CdZnSe2 (space group R3m, no. 160) by PBE0@PBE => computed lowest direct bandgap 2.290 eV; vs measured: CdZnSe2 (alloy, F-43m): band gap = 2.1 eV (experimental value quoted from Adachi's 2009 compilation)